Computed values

Compound, Symmetry, System, Method, Remark, Result, experiment
tetragonal AuInS2, P42/m, -, PET-OMat-S (machine-learned potential), -, bulk modulus B 6 GPa, -
pyrite PtN2, -, (111) in-plane biaxial strain of -0.5%, PBEsol, -, mh* (harmonic average over directions) 0.274 m0; ΔE vs. the undeformed cell 0.784 meV/atom; average of the two in-plane principal stresses (tension taken as positive) -2.744 GPa, -
tetragonal Co3Al4, I4/mmm, (001) in-plane biaxial strain of +0.75%, HSE06, -, density of states within about 0.2 eV of the Fermi energy 0.170 states/eV per atom; spin polarization around the Fermi energy 31.07 %; largest on-site spin moment 1.652 Bohr magnetons, -
orthorhombic PtCoNi2Al4, Amm2, -, HSE06, -, net magnetization 0.21 μB per atom, -
orthorhombic MgAg2GeSe4, Aem2, -, vdW-DF, doubtful: it includes the strain energy of another functional's geometry, total energy with respect to the I-42m-ordered phase 51.21 meV/atom, -
rhombohedral graphite (C), -, "ε_[11-20] = -0.75%, uniaxial", r2SCAN+rVV10, -, average volume per atom 8.7 A^3/atom, unstrained C (R-3m): volume 8.74 Å³/atom (diffraction)
Na3TeF, Pm-3m, +0.5% biaxial strain in the (001) plane, PBEsol+D3(BJ), -, ΔE vs. the undeformed cell 0.116 meV/atom; average of the two in-plane principal stresses (tension taken as positive) 0.420 GPa, -
Ta3TiW2Pt2, I4mm, -, mBEEF, -, average volume per atom 16.0 A^3/atom, -
Rh3Co4Ti, Pmm2, -, SevenNet-0 (machine-learned potential), -, bulk modulus B 175 GPa, -
rhombohedral Sc6CSb, R-3, -, MACE-MPA-0 (machine-learned potential), doubtful, formation energy from the elements -0.43 eV per atom, -
orthorhombic CdMn2O4, Imma, -, HSE06, -, θD from elastic constants 444.9 K, -
rhombohedral Sc3Sn2N4, R-3m, -, HSE06, -, average volume per atom 17.0 A^3/atom, -
Ru4CoPtAl6, P4/mmm, +1% biaxial strain in the (001) plane, SCAN, -, density of states within about 0.4 eV of the Fermi energy 0.570 states/eV per atom, -
rhombohedral ZrTi6Sn4, R-3m, (0001) in-plane biaxial strain of -1%, r2SCAN, -, unit-cell edge length a 5.648 Å; unit-cell parameter c 22.67 Å; ρ_calc 6.786 g/cm³; average nearest-neighbor distance ⟨dNN⟩ 2.808 Å; shortest Ti–X distance (X in the first shell) 2.761 Å; longest center-to-vertex distance in the Ti coordination polyhedron 3.183 Å, -
Sc2InGa2N5, I4mm, -, PBEsol, doubtful: the gap is so narrow that the bands may be inverted, me* 0.26 m0, -
tetragonal Ba2CuO2F2, I4/mmm, -, r2SCAN, -, average volume per atom 16.0 A^3/atom, -
orthorhombic MgZrSc5Sn, Amm2, -, r2SCAN, -, density of states within about 0.2 eV of the Fermi energy 1.536 states/eV per atom, -
ZnIn2Se4, -, sheet, r2SCAN, -, calculated VBM–CBM gap 0.00 eV, -
Sr4GeSeI2, P2/m, -, LDA, doubtful: the gap is so narrow that the bands may be crossed or inverted, calculated VBM–CBM gap 0.08 eV, -
orthorhombic Mn2Mo2Cr3Ru, Pmmm, -, PBEsol, doubtful, net magnetization 0.39 μB per atom, -
monoclinic MgCd2Zn2O5, Cm, -, r2SCAN, -, calculated VBM–CBM gap 0.85 eV, -
monoclinic C12H16CdN2O8, C2/m, -, HSE06+D3(BJ), -, me* 2.27 m0, -
rhombohedral Zn2Cd3S3Se2, R3m, -, HSE06, -, calculated VBM–CBM gap 1.60 eV, -
tetragonal Ag2CuTiSe4, I-4, -, SevenNet-l3i5 (machine-learned potential), -, lowest zone-centre optic mode frequency (negative when imaginary) 27.68 cm^-1, -
tetragonal Zr5Ru4In, P4/mmm, "ε_[100] = +2.4%, uniaxial", r2SCAN, -, unit-cell parameter c 17.18 Å; ρ_calc 8.768 g/cm³; average nearest-neighbor distance ⟨dNN⟩ 2.856 Å; shortest Zr–X distance (X in the first shell) 2.821 Å; longest center-to-vertex distance in the Zr coordination polyhedron 3.321 Å; mean lateral strain ε_lat -0.706 %, -
orthorhombic SeO2, Pmc21, at 2 GPa, HSE06+D3, -, calculated VBM–CBM gap 5.30 eV, -
monoclinic Na2LiCa6N3Te3, C2/m, -, PET-OMat-S (machine-learned potential), -, lowest zone-centre optic mode frequency (negative when imaginary) 62.44 cm^-1, -
rhombohedral Pd2AuBi4, R-3m, at 1 GPa, r2SCAN, -, average volume per atom 24.8 A^3/atom, -
In2AlN2As, P3m1, -, GAM, -, average volume per atom 18.5 A^3/atom, -
rhombohedral Na4CdAs2, R-3m, (0001) in-plane biaxial strain of +2.4%, optB88-vdW, doubtful: the differences between the cells may be largely numerical noise or rounding, me* 0.15 m0, -
rhombohedral Hf3Cr2C4N, R3m, -, MACE-MPA-0 (machine-learned potential), without LO-TO splitting, maximum zone-center phonon frequency (no LO-TO splitting) 659 cm^-1, -
trigonal Mg3S2Te, P-3m1, -, r2SCAN, -, average volume per atom 20.3 A^3/atom, -